Fe<sub>5</sub>O<sub>8</sub>(110) slab (C2/m), d<sub>slab</sub> = 4.8 Å; PBEsol (remark: doubtful); work function: 5.7 eV
BaAgCuSb2, (100) film, about 7 Å thick (on the ordered crystal's own axes), with Au for the outermost Cu; HSE06; work function: 4.1 eV
Pd<sub>8</sub>GaGe<sub>2</sub>(001) slab (Immm), d<sub>slab</sub> = 5.8 Å; MS1; work function: 4.9 eV
Rh<sub>3</sub>Ni(111) slab (Pm-3m), d<sub>slab</sub> = 10.7 Å; LDA (remark: doubtful); work function: 5.5 eV
LaAg2Sn2 (I4/mmm), (100) surface, 9.0 Å film; r²SCAN+SOC; work function: 3.8 eV
TaSe2 (P-6m2), sheet, 1 layer; LDA; work function: 5.8 eV; vs expt.: TaSe2 (P63/mmc): work function = 5.5 eV (film, 4 layers, in-situ ultraviolet photoemission)
Nb<sub>2</sub>In<sub>5</sub>, (100) surface slab, thickness of about 10 Å, with substitution of the outermost In by Ga; HSEsol; work function: 4.0 eV
TaFeSi (Pnma), (100) surface, 12.2 Å film; r2SCAN (remark: doubtful); work function: 4.8 eV
Zr2Zn2GaAl, (11-20) film, about 8 Å thick, with Sn for the outermost Al; r2SCAN; work function: 4.6 eV
Y<sub>2</sub>GeCl<sub>2</sub>, neutral chlorine-on-germanium antisite defect in a sheet, periodic cell with 45 atoms; vdW-DF3-opt1; work function: 4.0 eV
Pt<sub>3</sub>AuZn<sub>4</sub>(110) slab (P4/mmm), d<sub>slab</sub> = 10.1 Å; r2SCAN; work function: 4.8 eV
Ca2Pd2Ga (C2/c), (100) surface, 4.8 Å film; r2SCAN; work function: 2.9 eV
SrCa<sub>2</sub>Au<sub>3</sub>(110) slab (P4/mmm), d<sub>slab</sub> = 10.3 Å; r²SCAN+SOC; work function: 2.7 eV
NbRh<sub>2</sub>Zn(100) slab (I4/mmm), d<sub>slab</sub> = 8.1 Å; HISS; work function: 4.4 eV
ScAlGe(001) slab (I4/mmm), d<sub>slab</sub> = 13.7 Å; OFR2; work function: 3.4 eV
UPtAl (P-62m), (10-10) surface, 17.8 Å film; PBEsol; work function: 3.1 eV